DFT results

With r²SCAN, we obtain for CaCu6Ge2 [P4/mmm] a formation energy of -0.2 eV per atom.
Calculations on Ba2Y2O5 (barium yttrium oxide) [C2/m] with the study of doping limits (r2SCAN, against HSE06's band edges) yield a p-type doping limit above the valence-band top of 0.85 eV.
Calculations on a C_{N} center in cubic BN with r2SCAN, against HSE06's band edges yield a depth of C's deepest level of 1.45 eV and a defect's acceptor level, above the valence-band top of 1.45 eV.
Calculations on Mg5TeS4 [I4/mmm] with HSE06 yield a computed band gap of 2.4 eV.
Calculations on LaZn8Ti7F48 (lanthanum zinc titanium fluoride) [R-3] with r2SCAN0 yield a formation energy of -3.4 eV per atom.
Experiment gives VSn2 (Fddd) a volume of 20.24 Å³/atom (diffraction). Calculations on the V-Sn compound VSn2 [Fddd] (NSP calculation) with r2SCAN+rVV10 yield a volume of 20 Å³ per atom.
Calculations on pseudocubic Si3P4 [P-43m] with r²SCAN yield a net magnetic moment of 0.0 μB per atom.
Calculations on a (001)-oriented surface of Co-Ga-Al compound Co2GaAl [P4/mmm] with r²SCAN yield a work function of 4.5 eV.
Calculations on Co3Ga4P6O24 [P-1] with r2SCAN+U (remark: without LO-TO splitting) yield a highest zone-center phonon frequency of 1227 cm⁻¹.
With r²SCAN, we obtain for La2CuSe4O12 [P21/c] a net magnetic moment of 0.0 μB per atom.
With r2SCAN, against HSE06's band edges, we obtain for a Pd_{Si} center in HP3-SiS2 a defect's donor level, below the conduction-band bottom of 3.53 eV, a defect's acceptor level, above the valence-band top of 1.66 eV and a defect's deepest level, from the nearer band edge of 1.66 eV.
In experiments on In2Se3 (phase not stated), the formation enthalpy is -82 kcal/mol (298 K). With r²SCAN, we obtain for γ-In2Se3 [P61] a formation energy of -0.7 eV per atom.